Computed values

| Formula | Space group | System | measured | Method | Remark | Result |
|---|---|---|---|---|---|---|
| C2 Na1 Se2 | C2/m | - | - | HSE06 | - | theoretical VBM–CBM gap 1.35 eV |
| Nb2AlC | R3m | on the lattice of Nb2GaC | - | r²SCAN | - | lowest zone-center optical phonon frequency (negative if imaginary) 185.8 cm^-1 |
| B1 Co1 | Pnma | +0.8% (001) biaxial strain | unstrained B1 Co1 (Pnma): volume = 7.86 Å³/atom (diffraction) | r2SCAN+rVV10 | - | V/N 7.6 Å³/atom |
| C4 Nb2 V1 W1 | P3m1 | - | - | PET-OMat-S (machine-learned potential) | - | V/N 10.8 Å³/atom |
| In4 P4 S1 Zn1 | R3m | - | - | LDA | - | me* 0.05 m₀ |
| N1 Y3 Zn1 | Pmmm | - | - | GGA-PBEsol | - | vL (polycrystal) 4.267 km s⁻¹; speed of sound (shear waves, polycrystal) 2.018 km s⁻¹; Debye characteristic temperature from elastic data 245.3 K |
| Cu1 Li1 Pt2 | Pmmm | - | - | HSE06 | without LO-TO splitting | highest phonon wavenumber at q = 0 (without LO–TO splitting) 417 cm^-1 |
| Al1 As1 Se1 Sn1 | P3m1 | - | - | mTASK | - | me* 0.54 m₀ |